Simulation summary

Compound & Symmetry & Case & Method & Remark & Result & experimental value \\
\hline
In$_6$Se$_7$ & P2$_1$/m & at 1 GPa & DFT (PBEsol) & - & maximum first-shell bond length around selenium 3.067 Å; volumetric strain -2.210 % & - \\
B$_3$Ca$_4$GdO$_{10}$ & Cm & - & PBE+U & - & theoretical band gap on the k-point mesh, which may exceed the true gap (0 if below 0.1 eV) 4.37 eV & - \\
GeSi & P3m1 & +3% biaxial strain in the (0001) plane & MACE-MPA-0 (machine-learned potential) & - & lowest zone-centre optic mode frequency (negative when imaginary) 63.10 cm⁻¹ & - \\
Cu$_2$InO$_4$Sc & P$\bar{3}$m1 & on the lattice of Cu2InAlO4 & DFT (r2SCAN) & without LO-TO splitting & highest optical phonon frequency at Γ 812 cm⁻¹ & - \\
C$_3$Tl$_4$ & R$\bar{3}$m & - & DFT (PBE) & - & average volume per atom 20.6 A^3/atom & - \\
AsAuCa$_2$ & Fm$\bar{3}$m & -1.5% biaxial strain in the (110) plane & CHGNet 0.3.0 (machine-learned potential) & - & strain energy per atom 1.762 meV/atom; avg. in-plane stress (+ = tension) -0.816 GPa & - \\
Ag5LiF6 & P-3m1 & - & DFT (PBE) & doubtful & density of electronic states g(E) within roughly 0.4 eV on either side of the Fermi level 0.076 states/eV per atom & - \\
fcc Ir & Fm-3m & -0.75% biaxial strain in the (111) plane & SevenNet-0 (machine-learned potential) & - & strain energy per atom 2.031 meV/atom; avg. in-plane stress (+ = tension) -3.055 GPa & - \\
Ge$_5$SiSn$_6$ & Cm & - & PET-OMat-S (machine-learned potential) & - & lowest zone-centre optic mode frequency (negative when imaginary) 32.72 cm⁻¹ & - \\
AlInSe$_3$ & R32 & - & DFT (LDA) & - & bulk elastic modulus 75 GPa & - \\
C$_7$NbSi$_6$ & R3m & +2% biaxial strain in the (0001) plane, other dimensions held & GFN1-xTB (tight binding) & - & density of electronic states g(E) within roughly 0.4 eV on either side of the Fermi level 0.240 states/eV per atom & - \\
HfN$_3$NbZr & P3m1 & - & PET-MAD-S 1.6 (machine-learned potential) & - & formation energy from the elements -1.68 eV per atom & - \\
AlAs$_2$B & P$\bar{4}$m2 & - & DFT (PBE) & - & C$_{33}$ 178.7 GPa; C$_{44}$ 72.27 GPa; VRH Poisson's ratio 0.220; empirically estimated Vickers hardness 9.251 GPa; longitudinal wave speed c$_L$ in a polycrystal 6.371 km s⁻¹; polycrystalline shear wave velocity 3.818 km s⁻¹ & - \\
InGaAl4N6 & P3m1 & +2.4% biaxial strain in the (11-20) plane & mBJ & - & theoretical minimum vertical band gap 1.959 eV & - \\
AlAsIn$_2$P$_2$ & P3m1 & - & SevenNet-0 (machine-learned potential) & - & bulk elastic modulus 59 GPa & - \\
PdPtSi$_2$ & Pmn2$_1$ & -3% uniaxial strain along [010] & DFT (r2SCAN) & - & maximum first-shell bond length around silicon 2.801 Å; ⟨ε$_⊥$⟩ 0.938 % & - \\
GeMgN$_2$ & P3m1 & +2% biaxial strain in the (0001) plane & DFT (PBEsol) & - & average volume per atom 12.3 A^3/atom & - \\
Li$_7$Sn$_2$ & Cmmm & - & PET-OMAD-S (machine-learned potential) & - & average volume per atom 17.2 A^3/atom & volume 17.84 Å³/atom (diffraction) \\
CuO$_6$Pb$_2$W & I4/m & +2% uniaxial strain along [001] & DFT (PBEsol) & - & net spin moment 0.07 μB per atom & - \\
BrMg$_2$P & R3m & -3% biaxial strain in the (11-20) plane & SevenNet-0 (machine-learned potential) & - & average volume per atom 26.5 A^3/atom & - \\
O$_2$SeSnTi & Pmm2 & - & DFT (LDA) & - & b lattice parameter 5.033 Å; mean distance d$_{avg}$ of the 4 nearest atoms from the Se site 2.624 Å & - \\
LiScY$_6$ & P$\bar{6}$m2 & - & PET-MAD-S 1.6 (machine-learned potential) & - & bulk elastic modulus 33 GPa & - \\
CsCl-type LiPd & Pm$\bar{3}$m & +2% biaxial strain in the (001) plane & DFT (LDA) & - & lowest zone-centre optic mode frequency (negative when imaginary) 386.1 cm⁻¹ & - \\
Ca2TiNbO6 & P4/mmm & - & DFT (PBE) & doubtful & density of electronic states g(E) within roughly 0.2 eV on either side of the Fermi level 0.195 states/eV per atom & - \\
GeHfO$_4$ & P$\bar{4}$m2 & - & DFT (PBEsol) & doubtful & hole effective mass (harmonic mean over directions) 1.546 m₀ & - \\
AsGaIn$_4$Sb$_4$ & R$\bar{3}$m & at 2 GPa & DFT (r2SCAN) & - & length of lattice vector a 4.127 Å; length of lattice vector c 51.75 Å; D$_{calc}$ 7.121 g/cm^3; average nearest-neighbour interatomic distance 2.892 Å; minimum distance from Ga to its nearest neighbors 2.850 Å; maximum first-shell bond length around gallium 2.850 Å & - \\
Cl$_3$CsTl & Fm$\bar{3}$m & +2% uniaxial strain along [111] & PBE+D3(BJ) & - & theoretical band gap E$_g$ 0.96 eV & unstrained Cl3CsTl (double perovskite): band gap 2.5 eV (indirect) \\
LaLuNbO$_8$Ta & P2 & - & WC & doubtful: it includes the strain energy of another functional's geometry & formation energy from the elements -3.23 eV per atom & - \\
O$_6$RuSnSr$_2$ & I4/m & - & WC & - & net spin moment 0.20 μB per atom & - \\
InBiSe & P3m1 & - & DFT (PBEsol) & - & length of lattice vector a 4.088 Å; length of lattice vector c 22.59 Å; D$_{calc}$ 8.183 g/cm^3; average nearest-neighbour interatomic distance 2.971 Å & - \\
N$_5$Ti$_2$Zr$_3$ & C2/m & -1.5% biaxial strain in the (100) plane & DFT (PBE) & - & average volume per atom 11.0 A^3/atom & - \\
wurtzite MgO & P6$_3$mc & +3.6% shear strain between [1-100] and [0001] & GW (G₀W₀@PBE) & - & theoretical minimum vertical band gap 5.476 eV & unstrained MgO (Fm-3m): band gap 7.83 eV \\